| Compound | Symmetry | Case | Functional | Remark | E_f [eV per atom] | measured |
|---|---|---|---|---|---|---|
| Al5P2Bi3 | #44 | - | MACE-MPA-0 (machine-learned potential) | - | -0.13 | - |
| Nb3Cr | #12 | - | r²SCAN | - | 0.14 | - |
| Co7Al | #225 | - | PET-OMat-S (machine-learned potential) | - | -0.07 | - |
| Ti2Ni4AlGa | #123 | - | MS1 | doubtful: the cell isn't fully relaxed | -0.48 | - |
| ZrFe5B2 | #71 | FM spin arrangement | r²SCAN | - | -0.29 | - |
| Ti3Ag3Au | Amm2 | - | optB88-vdW | doubtful: it includes the strain energy of another functional's geometry | -0.11 | - |
| chalcopyrite cadmium tin arsenide | - | - | TPSS | doubtful: it includes the strain energy of another functional's geometry | -0.10 | formation enthalpy -60.7 kJ/mol |
| 2H-tantalum(IV) sulfide | - | - | RPA@r2SCAN | - | -1.25 | formation enthalpy -354 kJ/mol (powder, Kubaschewski's thermochemical tables) |
| half-Heusler TbPtSb | - | - | PET-OMat-S (machine-learned potential) | - | -1.21 | - |
| TaW5Ti | #42 | - | r2SCAN+rVV10 | doubtful: it includes the strain energy of another functional's geometry | -0.04 | - |
| In2GaTeSe2 | Cm | - | PET-OMat-S+D3(BJ) (machine-learned potential) | - | -0.42 | - |
| Cr2MoCo5 | #65 | - | r²SCAN | - | 0.33 | - |
| AgAuS | #1 | P1 ordered phase, 62% dissimilar pairs | rev-vdW-DF2 | - | -0.06 | - |
| Sn4H8N2S2 | C2/c | - | r2SCAN+rVV10+SOC | - | 0.20 | - |
| Ti5C4O | #166 | - | MACE-MPA-0 (machine-learned potential) | - | -1.31 | - |
| orthorhombic silver aluminum oxide | - | - | GGA-PBEsol | - | -1.92 | - |
| BaRu2SiP | #107 | - | rSCAN | doubtful: it includes the strain energy of another functional's geometry | -0.86 | - |
| Pb3SnSe3Te | #38 | - | GGA-PBEsol | - | -0.46 | - |
| PbMgSeTe | #31 | - | GGA-PBEsol | - | -0.71 | - |
| NiAg2Sn4 | C2/m | - | PET-OMat-S (machine-learned potential) | - | -0.07 | - |
| Ba3GeS4 | #123 | - | r²SCAN | - | -1.74 | - |
| ScHfNi4Si2 | #38 | - | DFT-LDA | doubtful: it includes the strain energy of another functional's geometry | -0.79 | - |
| NbCr2InB4 | #47 | - | PET-OMat-S (machine-learned potential) | - | -0.33 | - |
| CuAgGa2Se4 | P1 | - | PET-OMAD-S (machine-learned potential) | - | -0.38 | - |